Simulation summary

r2SCAN+SOC predicts that Mg$_5$ZnSTe$_5$ (P3m1) has a V/N of 31 Å³/atom. r2SCAN gives B2 MnPd (Pm-3m) (-1% biaxial strain in the (111) plane) (remark: not the ground state) a V/N of 15 Å³/atom. In the lab, unstrained MnPd (Pm-3m) shows a volume of 15.63 Å³/atom (diffraction). SevenNet-l3i5 (machine-learned potential) gives V$_5$ReFe$_4$ (P4/mmm) a V/N of 12 Å³/atom. HSE06 gives CdHg$_4$SeTe$_4$ (Imm2) ((001) in-plane biaxial strain of -1%) a strain energy of 0.928 meV/atom and an average in-plane stress (tensile positive) of -0.442 GPa. AM05 predicts that Nb$_3$Zn$_2$ (I4/mmm) (remark: doubtful: it includes the strain energy of another functional's geometry) has a formation energy per atom of 0.1 eV/atom. LDA gives HfSnO$_4$ (I$\bar{4}$m2) (remark: doubtful: it includes the strain energy of another functional's geometry) a formation energy per atom of -3.0 eV/atom. MS-B86bl gives NiPdSe$_2$ (Pnnm) a V/N of 17 Å³/atom. HSE06 gives In2O3 (Cmc21) a maximum distance from O to its first-shell neighbors of 2.094 Å. AM05 gives Ba$_2$TiSnO$_6$ (Fm$\bar{3}$m) ((001) in-plane biaxial strain of -1.5%) a strain energy of 6.362 meV/atom and an average in-plane stress (tensile positive) of -5.274 GPa. HSE06 gives Rb$_2$NaZnF$_6$ (Fm$\bar{3}$m) a DOS near E$_F$ (about ±0.2 eV) of 0.660 states/eV per atom. LDA predicts that Ba$_2$AgCd$_4$Al$_3$ (P$\bar{4}$m2) has a V/N of 24 Å³/atom. r2SCAN+D3(BJ) gives C$_{18}$H$_{10}$Cl$_2$O$_2$Se$_2$ (P$\bar{1}$) a computed minimum direct energy gap of 1.296 eV. PBEsol predicts that CrTa2Se4 (C2/m) has a DOS near E$_F$ (about ±0.2 eV) of 0.498 states/eV per atom, a spin polarization near E$_F$ of 35.10 % and a largest single-site spin moment (m$_{max}$) of 3.074 Bohr magnetons. GFN1-xTB (tight binding) predicts that omega-phase Ti (-0.5% uniaxial deformation along [0001]) has a strain energy of 0.152 meV/atom and a uniaxial tensile stress (negative in compression) of -1.057 GPa. PBEsol gives Ga$_2$Al$_4$AsBi$_5$ (P3m1) ((11$\bar{2}$0) in-plane biaxial strain of -2%) a strain energy of 6.623 meV/atom and an average in-plane stress (tensile positive) of -1.811 GPa. r2SCAN+SOC gives TiRh$_2$Ga (Fm$\bar{3}$m) a DOS near E$_F$ (about ±0.2 eV) of 0.775 states/eV per atom. r2SCAN predicts that Cu$_6$BiSn (P$\bar{6}$m2) has a calculated density of 9.825 g/cm³, a mean nearest-neighbour distance of 2.598 Å, a lattice parameter a of 5.713 Å, a c of 4.240 Å and an average nearest-neighbor distance at the 12-coordinate Bi site of 2.842 Å. HSE06 gives Cu$_9$In$_2$Ge (P4/mmm) a computed E$_{gap}$ of 0.0 eV. HSE06 gives MnCoP$_2$ (P4/mmm) (pressure: 6 GPa) a computed E$_{gap}$ of 0.0 eV. PET-MAD-S 1.6+D3(BJ) (machine-learned potential) gives In$_2$AlGaSe$_6$ (R3m) (-1.5% uniaxial deformation along [11$\bar{2}$0]) a strain energy of 1.497 meV/atom and a uniaxial tensile stress (negative in compression) of -1.271 GPa. EAM (force field) predicts that WTa5Ti2 (P-4m2) has a lowest q = 0 optical phonon frequency ν$_{opt}$ (minus sign if imaginary) of 74.95 cm⁻¹. PBEsol predicts that Co2Pt5Ni3 (C2/m) has a DOS near E$_F$ (about ±0.2 eV) of 1.272 states/eV per atom, a spin polarization near E$_F$ of -55.52 % and a largest single-site spin moment (m$_{max}$) of 1.906 Bohr magnetons. HSE06 predicts that La2PbZrO6 (R3) has a strong optical absorption onset E$_{onset}$ at 10 μm⁻¹ of 4.385 eV, an optical reflectance for 589 nm light of 12.78 %, a real refractive index (589 nm) of 2.113, a k at 589 nm of 0.000, a real refractive index (193 nm) of 2.534 and a k at 193 nm of 0.667. PBEsol predicts that Ti$_3$MoSi$_4$C$_8$ (R3m) (pressure: 3 GPa) has a DOS near E$_F$ (about ±0.4 eV) of 0.231 states/eV per atom. r2SCAN+D3(BJ) predicts that ZrTi$_2$Se$_6$ (P$\bar{3}$1m) has a computed E$_{gap}$ of 0.0 eV. r2SCAN gives MgNiGe$_2$ (Cmcm) a calculated density of 5.775 g/cm³, a mean nearest-neighbour distance of 2.463 Å, a lattice parameter a of 3.834 Å, a unit-cell parameter b of 18.20 Å, a c of 3.763 Å and an average nearest-neighbor distance at the 15-coordinate Mg site of 3.100 Å. mTASK gives Y3O4Br (P4/mmm) (remark: doubtful) an orientationally averaged effective hole mass (harmonic average) of 1.142 m_e. LDA gives ordered Ta$_{0.5}$Nb$_{0.5}$W$_3$ (P4/mmm) a DOS near E$_F$ (about ±0.2 eV) of 0.392 states/eV per atom. LDA predicts that ordered Bi$_2$S$_{0.5}$Te$_{2.5}$ (Cm) has an orientationally averaged effective hole mass (harmonic average) of 0.184 m_e. DSH predicts that rock-salt YN (+3.38% shear deformation between [001] and [110]) has a computed minimum direct energy gap of 1.546 eV. In experiments on unstrained YN (Fm-3m), the smallest direct gap is 1.45 eV (powder, optical absorption edge). PET-OMat-S (machine-learned potential) predicts that IrNiCu9Al (P3m1) has a formation energy per atom of 0.0 eV/atom. PBEsol predicts that MoNi$_2$Si$_2$ (I4/mmm) has a bulk modulus K of 220 GPa.